* vacancy-ordered double perovskite cesium hexachlorostannate in #225: r²SCAN mean atomic volume 32.0 Å^3/atom; vs experiment: volume = 30.97 Å³/atom (diffraction)
* titanium dioxide-II in #60, -1.5% biaxial strain in the (100) plane: Buckingham (force field) mean atomic volume 9.9 Å^3/atom; vs experiment: unstrained TiO2 (P42/mnm): volume = 10.41 Å³/atom (diffraction)